{"formula": "ZrRu5Si4", "sg": "P4/mmm", "case": "shear strain of +2.25% between the [001] and [100] directions", "xc": "DFT-PBEsol", "calculated band gap [eV]": 0.0}
{"formula": "ordered ZnSe0.8Te0.2", "sg": "Immm", "xc": "DFT-HSE06", "calculated band gap [eV]": 0.0}
{"formula": "Lu3Cu3SeS5", "sg": "P31m", "case": "shear strain of +1.5% between the [1-100] and [11-20] directions", "xc": "DSH", "remark": "doubtful: the k-points may have missed a band edge, or a crossing of bands", "calculated band gap [eV]": 2.9}
{"formula": "Co5Al4Si", "sg": "P4/mmm", "xc": "HISS", "calculated band gap [eV]": 0.0}
{"formula": "ZrTe", "sg": "F-43m", "xc": "DFT (LDA)", "calculated band gap [eV]": 0.0}
{"formula": "SrCuPb", "sg": "P63/mmc", "case": "on the lattice of SrCuGe", "xc": "WC", "calculated band gap [eV]": 0.0}
{"formula": "Nb3Au2", "sg": "I4/mmm", "case": "uniaxial strain ε = -1.5% along [001]", "xc": "DFT-r2SCAN", "calculated band gap [eV]": 0.0}
{"formula": "Cd4ZnO5", "sg": "R3m", "case": "at 8 GPa", "xc": "DFT-r2SCAN", "remark": "doubtful: the gap is so narrow that the bands may be crossed or inverted", "calculated band gap [eV]": 0.1, "measured": "Cd0.8Zn0.2O (alloy, Fm-3m): optical gap = 2.52 eV (film, Optical gap)"}
{"formula": "MgZnC", "sg": "P42/mmc", "xc": "DFT-HSE06", "calculated band gap [eV]": 1.1}
{"formula": "trilithium vanadate", "sg": "I-42m", "xc": "DFT-HSE06", "calculated band gap [eV]": 5.7, "measured": "Li3VO4 (Pmn21): optical gap = 3.87 eV (single crystal, UV-visible transmission edge)"}
{"formula": "ordered HgSe0.5Te0.5", "sg": "R3m", "xc": "DFT-HSE06", "calculated band gap [eV]": 0.0}
{"formula": "Ba5Sb2OTe", "sg": "P4/mmm", "xc": "MN12-SX", "calculated band gap [eV]": 1.0}
{"formula": "HfSn3S8", "sg": "P3m1", "case": "same cell size and shape as TiSn3S8", "xc": "HSE06+D3(BJ)", "calculated band gap [eV]": 1.9}
{"formula": "B6P5Sb", "sg": "Cm", "xc": "GFN1-xTB (tight binding)", "calculated band gap [eV]": 1.4}
{"formula": "Mn3N", "sg": "P6322", "case": "+1.6% biaxial strain in the (10-10) plane", "xc": "DFT-r2SCAN", "calculated band gap [eV]": 0.0}
{"formula": "Ta5WCo6", "sg": "Immm", "case": "same cell size and shape as Ta5WMo6", "xc": "DFT-HSE06", "calculated band gap [eV]": 0.0}